Calculated properties

At the r²SCAN level, Li2SbSe3 in C2/m shows an unscreened plasma frequency of 2.33 eV, an rms band velocity at the Fermi level of 3.97 ×10⁵ m/s, a ρ0λ product of 37.3 ×10⁻¹⁶ Ω m², a smallest intraband plasma frequency of 2.08 eV, a largest principal value of ωp of 2.53 eV and a ρλ product along the best axis of 31.3 ×10⁻¹⁶ Ω m².
According to r²SCAN, Ni3Cu in P-6m2 (remark: metallic, and in good metals electrons carry most of the heat) has a Pugh ratio (K/G) of 2.28, a longitudinal wave speed cL of 5.78 km/s, a transverse sound velocity of 3.04 km/s, an average acoustic velocity of 3.40 km/s, a Debye temperature θD of 458 K and a κL,min of 1.4 W/m·K.
According to r²SCAN, Y5GeP4 in I4/m, No. 87 has a ρλ product along the least favorable axis of 37.9 ×10⁻¹⁶ Ω m².
According to r²SCAN, Sc6P2S3 in C2/m, No. 12 has a stiffness matrix element C11 of 161 GPa, a stiffness matrix element C12 of 47.5 GPa, a stiffness matrix element C13 of 59.9 GPa, a stiffness matrix element C22 of 163 GPa, a stiffness matrix element C23 of 59.5 GPa and a stiffness matrix element C33 of 159 GPa.
At the r²SCAN level, Mg3CuAl3Si2 in P-62m, No. 189 shows an interband part of Im ε(ω) at a photon energy of 3 eV of 27 and an interband part of Im ε(ω) at a photon energy of 5 eV of 5.4.
According to r²SCAN, the 193Ir Mössbauer spectrum of VIrGa in Cmcm, No. 63 has an Ir isomer shift relative to Ir metal of 0.25 mm/s.
At the r²SCAN level, AgSn4(PO4)6 in P-1 shows a shear elastic modulus of 35.4 GPa, a Young's modulus E of 90.3 GPa, a Poisson ratio (ν) of 0.28, a volumetric mass density of 4.14 g/cm3, a hydrostatic bulk modulus of 64.8 GPa and a universal anisotropy index (5G_V/GR + KV/KR − 6) of 2.7.
At the r²SCAN level, AgTa2F11 in Ibam, No. 72 shows an electronic band gap at the r2SCAN level without SOC of 3.24 eV.
According to r²SCAN, cubic Mg2Ge has a bulk modulus B of 56 GPa. As measured, it has a bulk modulus of 54.6 GPa (single crystal, from measured single-crystal elastic constants).
At the r²SCAN level, MgAg6Al6 in P6/mmm, No. 191 (remark: metallic, and in good metals electrons carry most of the heat) shows a Pugh ratio (K/G) of 4.22, a longitudinal wave speed cL of 4.32 km/s, a transverse sound velocity of 1.83 km/s, an average acoustic velocity of 2.07 km/s, a Debye temperature θD of 239 K and a κL,min of 0.67 W/m·K.
At the r²SCAN level, Au6SnSb2 in Fdd2, No. 43 shows a heat of formation of 0.02 eV per atom.
At the r2SCAN+rVV10 level, Y4PtTe2Se in P2/m, No. 10 shows a 4d-projected local density of states at the Fermi level per eV per yttrium atom of 0.76, a 5d-projected local density of states at the Fermi level per eV per platinum atom of 0.091, a 5s-projected local density of states at the Fermi level per eV per tellurium atom of 0.006, a 5p-projected local density of states at the Fermi level per eV per tellurium atom of 0.10 and a 4p-projected local density of states at the Fermi level per eV per selenium atom of 0.048.